Computed values

According to PW91, the Fe-Ni-Sn compound FeNiSn<sub>2</sub> in P6/mmm has a net magnetic moment μ of 0.49 μB per atom. At the AM05 level, the Mn-Fe-Ni compound MnFe<sub>2</sub>Ni<sub>3</sub> in P2/m (-2.25% equibiaxial strain in (001), other strain components zero) shows a net magnetic moment μ of 1.30 μB per atom. According to WC, cubic BaFeO<sub>3</sub> in Pm-3m has a net magnetic moment μ of 0.72 μB per atom. Experimentally, it has a saturation moment per atom of 0.7 μB (cubic perovskite, powder, in a saturating field, magnetisation). At the PBE+U level, Sr3CdCrO6 in R-3c shows a net magnetic moment μ of 0.00 μB per atom.